Calculated properties

| Crystal | Space group | Case | Method | Result | observed |
|---|---|---|---|---|---|
| BaCu4As2 | Cmmm | at 20 GPa | DFT-PBEsol | V/N 14.8 A^3/atom | BaCu4As2 (R-3m) at ambient pressure: volume = 18.09 Å³/atom (diffraction) |
| tetragonal Pd5AlGe | P4/mmm, no. 123 | - | DFT-HSE06 | calculated bandgap energy 0.00 eV | - |
| W4MoAl | P4/mmm | - | PET-MAD-S 1.6 (machine-learned potential) | G_VRH 92.25 GPa; VRH-averaged elastic modulus E 242.8 GPa; c11 335.8 GPa; c12 162.3 GPa; c13 162.2 GPa; c33 333.9 GPa | - |
| tetragonal MgTiGa6 | P4/mmm, no. 123 | - | DFT-PBEsol | c33 143.7 GPa; c44 34.00 GPa; Poisson's ratio (Voigt–Reuss–Hill average) 0.307; isotropic aggregate VP 4.489 km s⁻¹; transverse sound velocity vt of the polycrystalline aggregate 2.370 km s⁻¹; Debye temperature (elastic) 311.9 K | - |
| rhombohedral Li2TlAsBr6 | R-3, no. 148 | - | DFT-PBEsol | minimum optical phonon frequency ω_min at the Γ point (imaginary modes negative) 33.34 cm-1; average electronic part of the relative permittivity 4.649; orientationally averaged refractive index in the long-wavelength limit 2.156 | - |
| tetragonal Ti2Pt2Ni2InAl | P-4m2, no. 115 | -0.5% uniaxial strain along [001] | OFR2 | density of states within about 0.2 eV of the Fermi energy 0.773 states/eV per atom | - |
| wurtzite InN | P63mc, no. 186 | -2.4% uniaxial strain along [11-20], other dimensions held | GFN1-xTB (tight binding) | minimum optical phonon frequency ω_min at the Γ point (imaginary modes negative) 67.06 cm-1 | - |
| Ta3Cr | P4/mmm | - | DFT (LDA) | minimum optical phonon frequency ω_min at the Γ point (imaginary modes negative) 96.35 cm-1 | - |